First-principles data

formula & space group & case & theory & remark & atomic volume [Å^3/atom] & experimental value \\
\hline
ordered ZnS0.5Te0.5 & I-42d & - & CHGNet 0.3.0 (machine-learned potential) & - & 25.1 & - \\
ordered Cu2Zn0.5Hg0.5SnSe3Te & Cm & under uniaxial strain of +1.5% in the [010] direction & r²SCAN & - & 25.4 & - \\
urea phase IV (CH4N2O) & - & at a pressure of 1 GPa & vdW-DF3-opt2 & - & 7.6 & - \\
SnZn4Mn & R3m & - & PBEsol & - & 15.7 & - \\
Ba2BiTaO6 & C2/m & - & PBEsol & - & 15.6 & - \\
PbSi4C3Ge2 & Imm2 & - & rev-vdW-DF2 & - & 16.3 & - \\
U2RuGa8 & P4/mmm & +0.8% uniaxial strain along [001] & PBEsol & not the ground state & 17.9 & unstrained U2RuGa8 (P4/mmm): volume = 18.53 Å³/atom (diffraction) \\
PbIn2F4 & I4/mmm & - & LDA & - & 17.4 & - \\
Ni7Ta & Fm-3m & under uniaxial strain of +3% in the [110] direction & EAM (force field) & - & 11.6 & - \\
Al4AgCaGe2 & R-3m & - & PBEsol & - & 20.1 & - \\
ordered RbAu3Sn0.5Si0.5 & R3m & - & PET-OMat-S (machine-learned potential) & - & 26.4 & - \\
Sc5Ge3 & P63/mcm & under uniaxial strain of +1.6% in the [1-100] direction & HSE06 & - & 20.3 & - \\
C7H5Br2NO2 & P-1 & at 2 GPa & HSE06+D3(BJ) & - & 10.8 & C7H5Br2NO2 (P-1) at ambient pressure: volume = 12.35 Å³/atom (293 K, diffraction) \\
Hg2SnZn3S6 & P1 & - & r²SCAN & - & 23.4 & - \\
Co3V & P63/mmc & (0001) plane strained biaxially by -3% & r²SCAN & - & 10.0 & unstrained Co3V (P6/mmm): volume = 11.21 Å³/atom (diffraction) \\
ordered BaMg0.75Zn0.25 & P4/mmm & - & HSE06 & - & 40.3 & - \\
TiRu5CoAl5 & I-4m2 & - & r²SCAN & - & 13.2 & - \\
ordered HfSi2.5Ge1.5C2 & R3m & at a pressure of 1 GPa & r²SCAN & - & 15.6 & - \\
BeZn3Te4 & I-42m & - & HSE06 & - & 27.2 & - \\
ordered Cd0.6Zn0.4Te0.8Se0.2 & Cm & at a pressure of 6 GPa & PBEsol & - & 27.3 & - \\
Cu3W & Fm-3m & (001) plane strained biaxially by -3.6% & PET-OMat-S (machine-learned potential) & - & 12.8 & - \\
Sn4Si7C & Pm & (010) plane strained biaxially by +1% & r²SCAN & - & 22.7 & - \\
ordered BeGeP1.5Sb0.5 & C2 & - & LDA & - & 18.5 & - \\
Ge4SiC & P3m1 & at a pressure of 10 GPa & r²SCAN & - & 16.8 & - \\
GaNiPdMn & I-4m2 & (001) plane strained biaxially by +1% & PET-OMat-S (machine-learned potential) & - & 13.5 & - \\
InBiOS2 & P4/nmm & - & LDA & - & 19.3 & - \\
Al5Mo4Ir & P4/mmm & - & PET-OMat-S (machine-learned potential) & - & 15.1 & - \\
V3CoGe2 & P3m1 & - & PET-OMat-S (machine-learned potential) & - & 13.2 & - \\
Ag3Pt2 & I4/mmm & - & PBEsol & - & 15.9 & - \\
C4HClN2S2 & P21/c & at a pressure of 1.5 GPa & rVV10 & - & 14.6 & C4HClN2S2 (P21/c) at ambient pressure: volume = 16.40 Å³/atom (100 K, diffraction) \\
Sr2Zn4Ga3Sn & P-4m2 & -2.4% biaxial strain in the (110) plane & PET-OMat-S (machine-learned potential) & - & 21.4 & - \\
Ag5SbO4S & P4/nmm & - & PBEsol & - & 16.3 & - \\